SevenNet-l3i5 (machine-learned potential) predicts that 21R-SiC (R3m) (+1.5% uniaxial strain along [1-100]) has a cell volume per atom of 10.6 A^3/atom. When unstrained SiC (P3m1) is measured, the volume is 10.35 Å³/atom (diffraction). PET-OMat-S (machine-learned potential) predicts that ThSi2 (No. 139) has a cell volume per atom of 20.3 A^3/atom. Measurements on ThSi2 (P6/mmm) find a volume of 19.35 Å³/atom (diffraction). GFN1-xTB (tight binding) gives Bi2Te3 (R-3m) a cell volume per atom of 30.2 A^3/atom. In the lab, it shows a volume of 33.87 Å³/atom (diffraction). WC gives Hf3ZrNb2N6 (No. 164) a cell volume per atom of 11.3 A^3/atom. SevenNet-l3i5 (machine-learned potential) gives MgCu2 (Fd-3m) (at 15 GPa) a cell volume per atom of 12.7 A^3/atom. Experimentally, MgCu2 (Fd-3m) at ambient pressure has a volume of 14.42 Å³/atom (diffraction). PET-OMAD-S (machine-learned potential) predicts that Ta2O5 (No. 59) (-2.25% [010] uniaxial strain) has a cell volume per atom of 13.7 A^3/atom. In experiments on unstrained Ta2O5 (Pmmm), the volume is 12.73 Å³/atom (diffraction). DFT (PBE) predicts that HfZr2NbO8 (Pmm2) has a cell volume per atom of 11.3 A^3/atom. DFT (PBEsol) gives InGaZnO4 (No. 160) a cell volume per atom of 11.7 A^3/atom. SevenNet-l3i5 (machine-learned potential) gives Li6AsPO8 (No. 195) a cell volume per atom of 10.3 A^3/atom. DFT (PBE) predicts that L10 NiFe has a cell volume per atom of 11.5 A^3/atom. Experimentally, it has a volume of 11.49 Å³/atom (diffraction). DFT (PBEsol) predicts that Sc2In2AlN5 (No. 44) has a cell volume per atom of 11.3 A^3/atom. DFT (PBEsol) predicts that W3MoO12 (Pmm2) (-3% uniaxial strain along [001]) has a cell volume per atom of 13.7 A^3/atom. rev-vdW-DF2 predicts that PbSi5C3Ge3 (No. 156) has a cell volume per atom of 15.9 A^3/atom. MACE-MPA-0 (machine-learned potential) predicts that WMoO6 (P4mm) (at 1.5 GPa) has a cell volume per atom of 14.4 A^3/atom. PET-OMat-S+D3(BJ) (machine-learned potential) predicts that GeSi3C4 (P3m1) (-0.75% uniaxial strain along [0001]) has a cell volume per atom of 10.6 A^3/atom. DFT (PBE) predicts that ScPb2BiO6 (No. 38) has a cell volume per atom of 15.2 A^3/atom.